orthorhombic In<sub>5</sub>AgY<sub>6</sub> (Cmmm), +1.6% uniaxial strain parallel to [001] by WC -> calculated band gap E<sub>g</sub> 0.0 eV
PdCu (R-3m) by HSE06 hybrid DFT -> calculated band gap E<sub>g</sub> 0.0 eV [experimental value: PdCu (Pm-3m): band gap = 0 eV (metallic, no gap)]
tetragonal ZnTa (P4/nmm) by r2SCAN meta-GGA -> calculated band gap E<sub>g</sub> 0.0 eV
rhombohedral AlV<sub>3</sub>Mn<sub>2</sub>S<sub>8</sub> (R-3m), lattice parameters set to Mn<sub>2</sub>Cr<sub>3</sub>AlS<sub>8</sub> values by HSE06 hybrid DFT -> calculated band gap E<sub>g</sub> 1.4 eV
β-CuCNS (P6<sub>3</sub>mc), -4.5% uniaxial strain parallel to [11-20] by GLLB-SC -> calculated band gap E<sub>g</sub> 3.7 eV [experimental value: unstrained CuCNS (P63mc): band gap = 3.6 eV]
Y5Ti3N8 (R-3m) by TM -> calculated band gap E<sub>g</sub> 0.0 eV
rhombohedral Ni<sub>9</sub>YLa<sub>2</sub> (R-3m) by OFR2 -> calculated band gap E<sub>g</sub> 0.0 eV
monoclinic Au<sub>6</sub>MnHf (C2/m) by DFT (PBEsol) -> calculated band gap E<sub>g</sub> 0.0 eV
orthorhombic Ga<sub>3</sub>Zr<sub>2</sub> (Cmcm) by DFT-LDA -> calculated band gap E<sub>g</sub> 0.0 eV
orthorhombic SnHgAu<sub>2</sub>S<sub>2</sub>Te<sub>2</sub> (Fmm2) by HSE06 hybrid DFT -> calculated band gap E<sub>g</sub> 0.2 eV
rhombohedral ordered Na<sub>0.25</sub>Li<sub>0.75</sub>AuBr<sub>2</sub> (R-3m), (0001) biaxial strain, ε = -1.2% by HSE06 hybrid DFT -> calculated band gap E<sub>g</sub> 3.9 eV
tetragonal Al<sub>2</sub>RhFe (P4/mmm), lattice parameters set to FeCoAl<sub>2</sub> values by DFT-LDA -> calculated band gap E<sub>g</sub> 0.0 eV
tetragonal MgTe (P4<sub>2</sub>/mnm), -0.5% uniaxial strain parallel to [100] by HSE06 hybrid DFT -> calculated band gap E<sub>g</sub> 3.3 eV [experimental value: unstrained MgTe (F-43m): band gap = 3.6 eV]
Ge2MnSe4 (C2/m), spins up-up-down by HSE06 hybrid DFT -> calculated band gap E<sub>g</sub> 0.0 eV
C7H7Cl2CuN7 (P-1), at 1.5 GPa by PBEsol+SOC -> calculated band gap E<sub>g</sub> 0.3 eV
Ba2AgCuTe2F2 (P-4m2) by HSE06 hybrid DFT -> calculated band gap E<sub>g</sub> 2.4 eV